Computed values

With GGA-PBE, we obtain for Mg3Nb6O11 (P-3m1) (spin-unpolarized) an E_form of -2.43 eV per atom.
Calculations on Hg2MoSe2 (P-3m1) with HSEsol yield a mass per unit volume of 10.03 g/cm³ and a decomposition energy (negative if stable) of 26 meV atom⁻¹.
Calculations on Cs2MgHgF6 (R-3m) with HSEsol yield a computed E_g^dir of 5.12 eV, a computed band gap with SOC of 5.02 eV, a mass per unit volume of 5.78 g/cm³ and a decomposition energy (negative if stable) of 9 meV atom⁻¹.
With r²SCAN, we obtain for LiPbH3 (Pm-3m) a V/N of 10.8 Å³ per atom.
With r²SCAN, we obtain for MnFeS2 (Pmc21) a computed E_g^dir of 0.45 eV.
Calculations on AgCuF7 (Imma) with GGA-PBE yield a mass per unit volume of 3.55 g/cm³, a decomposition energy (negative if stable) of 15 meV atom⁻¹, an atomisation energy per atom of 2.60 eV per atom and a density of states at the Fermi energy of 0.53 per eV per atom.
With r²SCAN, we obtain for CuH2F4 (P21/c) a largest atomic magnetic moment of 0.78 Bohr magnetons, a saturation magnetization of 0.00 T and an energy of the lowest non-ferromagnetic order relative to the ferromagnetic state of -7 meV per magnetic atom.
Calculations on Zr2OsPtSb2 (Pmn21) with r²SCAN+D3 yield an E_form of -0.92 eV per atom.
With r²SCAN+D3, we obtain for NCl5 (R3m) a V/N of 25.5 Å³ per atom.
Calculations on GeSe·2H2O (Cmc21) with r²SCAN+D4 yield an E_form of -0.79 eV per atom.
With r²SCAN+U, we obtain for Cs2V2HF5 (Amm2) an E_form of -2.57 eV per atom.
Calculations on RbScF4 (P4/mmm) with r²SCAN+rVV10 yield an E_form of -3.88 eV per atom.
With GGA-PBE, we obtain for Ta3Ni2Si3 (Cmcm) (spin-unpolarized) a V/N of 14.0 Å³ per atom.
With HSE06, we obtain for příbramite (copper antimony diselenide) a computed E_g of 1.21 eV. In experiments on it, the band gap is 1.09 eV.
Calculations on RbCuCoS2 (I-4m2) with r²SCAN yield a largest atomic magnetic moment of 2.17 Bohr magnetons, a saturation magnetization of 0.00 T and an energy of the lowest non-ferromagnetic order relative to the ferromagnetic state of -96 meV per magnetic atom.
With r²SCAN, we obtain for Cu3Si (I4/mmm) an E_form of -0.04 eV per atom. In experiments on Cu3Si (phase not stated), the formation enthalpy is -13.6 kJ/mol.
With r²SCAN, we obtain for PaPS (I4/mmm) a computed E_g of 0.00 eV.
With GGA-PBE, we obtain for Sr3Nb2O8 (R-3m) a magnetic moment of 0.00 μB per atom.
Calculations on Fe2Co (I4/mmm) with r²SCAN yield a V/N of 11.5 Å³ per atom.
Calculations on ScAlB2O6 (C2/c) with HSE06 yield a computed E_g^dir of 6.44 eV.
With r²SCAN, we obtain for LiCrTe2 (Fd-3m) an energy of antiparallel relative to parallel spins with identical cell and atomic positions of 20.8 meV per magnetic atom, a Δ(E_AFM − E_FM) per +1% volumetric strain of 0.70 meV per magnetic atom, a (V_↑↑ − V_↑↓)/V_↑↓ of 0.28 % and a local moment size ratio m_FM/m_AFM of 1.01.
With r²SCAN, we obtain for SrFeAsF (P4/nmm) a largest atomic magnetic moment of 2.93 Bohr magnetons, a saturation magnetization of 0.00 T and an energy of the lowest non-ferromagnetic order relative to the ferromagnetic state of -324 meV per magnetic atom. Experiment gives it an ordered moment of 0.58 μB (for Fe, in the orthorhombic phase below 180 K, at 2 K, by neutron diffraction, on a powder).
Calculations on K2ThO3 (C2/c) with r²SCAN yield a V/N of 18.6 Å³ per atom.
With a learned potential, on a structure that the potential relaxed and DFT didn't, we obtain for Ca3Mn2In4S7 (P3m1) a volume after relaxation with a machine-learning interatomic potential instead of DFT of 24.46 Å³ per atom, a MLIP formation energy (MLIP-relaxed structure, no DFT relaxation) of -1.268 eV per atom and a MLIP energy above competing phases (MLIP-relaxed structure, no DFT relaxation) of 112 meV atom⁻¹.
With HSE06, we obtain for lithium zinc germanate (Li2ZnGeO4) (I-4) a V/N of 10.9 Å³ per atom.
Calculations on PbLu2TiO6 (P21/m) with r²SCAN yield a mass per unit volume of 8.37 g/cm³, a decomposition energy (negative if stable) of 14 meV atom⁻¹ and an atomisation energy per atom of 6.51 eV per atom.
Calculations on lanthanum tantalate (LaTaO4) (Cmcm) with GGA-PBE yield a V/N of 14.6 Å³ per atom. In the lab, LaTaO4 (Cmc21) shows a volume of 13.63 Å³/atom (diffraction).
Calculations on KNi2O4 (R-3m) with r²SCAN yield a mass per unit volume of 4.19 g/cm³ and an atomisation energy per atom of 4.32 eV per atom.
Calculations on Cs4Sb2O5 (Cm) with r²SCAN+rVV10 yield an E_form of -1.70 eV per atom.
Calculations on Ta3VO6 (R-3) with GGA-PBE yield a largest atomic magnetic moment of 1.10 Bohr magnetons, a saturation magnetization of 0.09 T, an abs(P(E_F)) of 81 % and an energy of the lowest non-ferromagnetic order relative to the ferromagnetic state of 4 meV per magnetic atom.
Calculations on LiBeBO3 (Cc) with r²SCAN yield an E_form of -2.64 eV per atom.
Calculations on ScVFeSi2 (C2/m) with r²SCAN yield an E_form of -0.50 eV per atom.